Calculated properties

According to DFT-HSE06, In₂BAlSb₄ (Pm) has a calculated electronic band gap of 0.00 eV.
According to DFT-PBEsol, TaRu₅Si₄ (P4/mmm) (at a pressure of 4 GPa) (remark: without LO-TO splitting) has a highest optical phonon frequency at Γ of 468 cm-1.
According to DFT-HSE06, WCuAl₂ (I4/mmm) has a bulk modulus K of 165 GPa.
At the DFT-PBEsol level, Li₂O (P4₂/mnm) shows a lowest zone-center optical phonon frequency (negative if imaginary) of 148.8 cm-1, a direction-averaged lattice contribution to the thermal conductivity at room temperature of 17.71 W/(m·K), a basal-plane (⊥ c) lattice thermal conductivity at room temperature of 14.24 W/(m·K), a lattice thermal conductivity parallel to c (300 K) of 24.67 W/(m·K) and an orientation-averaged phonon thermal conductivity at room temperature for isotopically pure material of 18.23 W/(m·K).
At the DFT-HSE06 level, Sc₂Co₅IrB₄ (Cmmm) (remark: doubtful: the cell and its end members may not have kept one structure) shows a ΔH_mix relative to ScIr₃B₂ (P6/mmm) and ScCo₃B₂ (P6/mmm) of -1.719 meV atom⁻¹.
Experiment gives Na2ZnSnS4 (tetragonal, I-4) a band gap of 3.1 eV. According to AM05+U, Na₂ZnSnS₄ (I4̄2m) has a calculated electronic band gap of 1.49 eV.
According to DFT-HSE06, NbIrCo₂ (P4/mmm) has a formation energy of -0.05 eV per atom.
According to DFT-PBEsol, TiP (P6̄m2) (remark: without LO-TO splitting) has a highest optical phonon frequency at Γ of 355 cm-1.
In the lab, MgCu2O3 (Pmmn) shows a band gap of 1.0 eV. According to DFT-HSE06, MgCu2O3 (Pmmn) has a calculated electronic band gap of 0.00 eV.
According to r²SCAN+rVV10, SnWSSe3 (P3m1) has a density of states within about 0.2 eV of the Fermi energy of 0.101 states/eV per atom.
According to DFT-PBEsol, Rb₂Cu₂HfS₄ (C222) (+1.5% uniaxial deformation along [001]) has a calculated electronic band gap of 2.06 eV.
At the DFT-PBEsol level, Hg2Zn3S4Se (Imm2) shows a lowest zone-center optical phonon frequency (negative if imaginary) of 24.54 cm-1, a direction-averaged lattice contribution to the thermal conductivity at room temperature of 2.336 W/(m·K) and an orientation-averaged phonon thermal conductivity at room temperature for isotopically pure material of 2.387 W/(m·K).